First-principles data

Compound  Space group  System  measured  Theory  Result
Ge2Si3  C2/m, monoclinic  -  -  r2SCAN  lattice constant a 20.28 Å; lattice parameter b 3.910 Å; lattice constant c 5.519 Å; lattice angle β of the conventional cell 105.8 degrees
Zn2CdSb2P4  P-42m, tetragonal  -  -  PBE  lattice constant a 6.008 Å; lattice constant c 6.236 Å
Sc2InAl2N5  C2/m, monoclinic  silicon at the nitrogen position (Si_{N}) (next to 1 Al, 2 In and 3 Sc), 1 in every 15 substituted  -  PBEsol  lattice constant a 10.23 Å; lattice parameter b 3.141 Å; lattice constant c 7.835 Å; mean dopant-site bond length (CN = 6) 2.442 Å; per-atom volume change ΔV/V_0 6.160 %
Cu2Sb  P4/nmm, tetragonal  gallium at the antimony position (Ga_{Sb}), 1 in every 8 substituted  -  r2SCAN  lattice constant a 3.954 Å; lattice constant c 6.063 Å; mean dopant-site bond length (CN = 9) 2.656 Å; per-atom volume change ΔV/V_0 -2.175 %
MgScAlO4  R3m, rhombohedral  zinc at the aluminum position (Zn_{Al}), 1 in every 4 substituted  -  PBE  lattice constant a 3.296 Å; lattice constant c 25.03 Å; mean dopant-site bond length (CN = 5) 2.002 Å; per-atom volume change ΔV/V_0 1.595 %
zinc blende InBi  -  -  -  PBE  lattice constant a 6.845 Å; volumetric mass density 6.705 g/cc; average nearest-neighbor distance ⟨d_NN⟩ 2.964 Å; minimum distance between any two atoms 2.964 Å
VSn2S2Se4  C2/m, monoclinic  -  -  PBE+D3(BJ)  lattice constant a 19.62 Å; lattice parameter b 3.613 Å; lattice constant c 5.695 Å; volumetric mass density 5.499 g/cc; average nearest-neighbor distance ⟨d_NN⟩ 2.547 Å; lattice angle β of the conventional cell 90.52 degrees
Cr3P  I-4, tetragonal  cobalt at the chromium position (Co_{Cr}) (next to 12 Cr and 2 P), 8.33% Co-doped  -  PBE  lattice constant a 9.078 Å; lattice constant c 4.469 Å; mean dopant-site bond length (CN = 14) 2.652 Å
NbW2MoSe8  Pmm2, orthorhombic  -  -  PBE+D3(BJ)  lattice constant a 3.316 Å; lattice parameter b 12.62 Å; lattice constant c 5.748 Å
MgCdSTe  P3m1, trigonal  ε_biaxial = +1%, strain plane (0001) in the ordered-cell basis  -  PBE  lattice constant a 4.427 Å; lattice constant c 7.096 Å
SnGe  P3m1, trigonal  -  -  PBEsol  lattice constant a 4.314 Å; lattice constant c 10.73 Å
Ge3Sn  P3m1  -  -  PBEsol  lattice constant a 4.152 Å; lattice constant c 6.877 Å
NaYS2  R-3m, rhombohedral  -  a = 3.96 Å (X-ray diffraction)  r2SCAN  lattice constant a 3.972 Å; lattice constant c 19.81 Å; volumetric mass density 3.239 g/cc; average nearest-neighbor distance ⟨d_NN⟩ 2.788 Å; minimum distance between any two atoms 2.748 Å
Cu2Al3  P-1  -  -  PBEsol  lattice constant a 2.801 Å; lattice parameter b 4.715 Å; lattice constant c 5.813 Å
Pb2SSe  P3m1, trigonal  -  -  PBEsol  lattice constant a 5.041 Å; lattice constant c 6.017 Å; volumetric mass density 6.589 g/cc; average nearest-neighbor distance ⟨d_NN⟩ 2.910 Å; minimum distance between any two atoms 2.910 Å
W2MoN3  Cm, monoclinic  -  -  r2SCAN  lattice constant a 7.566 Å; lattice parameter b 2.861 Å; lattice constant c 5.733 Å
Zr6AlSn  Pm-3  -  -  r2SCAN  lattice constant a 5.590 Å
Ga4Al3Sb7  Cm, monoclinic  -  -  PBEsol  lattice constant a 18.87 Å; lattice parameter b 4.342 Å; lattice constant c 10.62 Å
Cu2CdSiSe4  I-4, tetragonal  manganese at the copper position (Mn_{Cu}) (site 2 of 2), 25% Mn-doped  -  PBEsol  lattice constant a 5.640 Å; lattice constant c 11.38 Å; mean dopant-site bond length (CN = 4) 2.445 Å; per-atom volume change ΔV/V_0 2.420 %
FeCoPt2  Cmmm  Ni substituting for Co (next to 2 Co, 2 Fe and 8 Pt), 12.5% Ni  -  PBEsol  lattice constant a 5.358 Å; lattice parameter b 29.43 Å; lattice constant c 2.679 Å; mean dopant-site bond length (CN = 12) 2.650 Å; per-atom volume change ΔV/V_0 -0.089 %
C15 LuFe2  -  scandium at the lutetium position (Sc_{Lu}), 12.5% Sc-doped  -  PBE  lattice constant a 7.115 Å; mean dopant-site bond length (CN = 16) 2.967 Å; per-atom volume change ΔV/V_0 -0.933 %
CdHgZnTe3  Imm2, orthorhombic  -  -  PBE  lattice constant a 4.572 Å; lattice parameter b 4.577 Å; lattice constant c 19.53 Å; volumetric mass density 6.187 g/cc; average nearest-neighbor distance ⟨d_NN⟩ 2.781 Å; minimum distance between any two atoms 2.709 Å
RhCu3Al8  C2, monoclinic  -  -  PBE  lattice constant a 7.708 Å; lattice parameter b 6.077 Å; lattice constant c 7.942 Å
W3MoSi8  Cmmm, orthorhombic  arsenic at the silicon position (As_{Si}) (next to 1 Mo, 5 Si and 4 W), 1 in every 24 substituted  -  PBE  lattice constant a 4.573 Å; lattice parameter b 7.886 Å; lattice constant c 9.148 Å; mean dopant-site bond length (CN = 10) 2.665 Å; per-atom volume change ΔV/V_0 0.687 %